{"compound": "cubic Ge1 Ni1 Si1", "space_group": "F-43m", "method": "PBE", "cell volume per atom [Å3/atom]": 14.7}
{"compound": "hexagonal C2 Hf1 Si1", "space_group": "P63mc", "system": "+1.5% isotropic strain within the (10-10) plane", "method": "PBE+SOC", "cell volume per atom [Å3/atom]": 13.5}
{"compound": "cubic lithium oxide (Li2O)", "space_group": "Pn-3m", "method": "PBE", "cell volume per atom [Å3/atom]": 12.3, "lab value": "Li2O (Fm-3m): volume = 8.19 Å³/atom (diffraction)"}
{"compound": "monoclinic magnesium metasilicate (MgSiO3)", "space_group": "C2/m", "system": "+3% isotropic strain within the (100) plane", "method": "LDA", "cell volume per atom [Å3/atom]": 10.0, "lab value": "unstrained MgSiO3 (Pbca): volume = 10.42 Å³/atom (diffraction)"}